Computed values

r2SCAN meta-GGA predicts that orthorhombic BaSrMg₂In₆ [C222] ((001) in-plane biaxial strain of -4.5%) has a lattice constant a of 6.435 Å, a unit-cell edge length b of 12.08 Å, a lattice constant c of 6.977 Å, a ρ of 5.892 g/cm^3, an average nearest-neighbor distance of 2.955 Å and a shortest Ba–neighbor distance in the first coordination shell of 3.501 Å. HSE06 hybrid DFT gives cubic Li₃SeH [Pm3̄m] ((111) in-plane biaxial strain of +1%) a lattice constant a of 3.940 Å, a ρ of 2.737 g/cm^3, an average nearest-neighbor distance of 2.131 Å, a shortest H–neighbor distance in the first coordination shell of 1.970 Å, a maximum first-shell bond length around hydrogen of 1.970 Å and a perpendicular strain ε⊥ along the (111) normal of -0.354 %. Experiment gives unstrained Li3SeH (cubic antiperovskite, Pm-3m) a = 3.974 Å (300 K, powder XRD).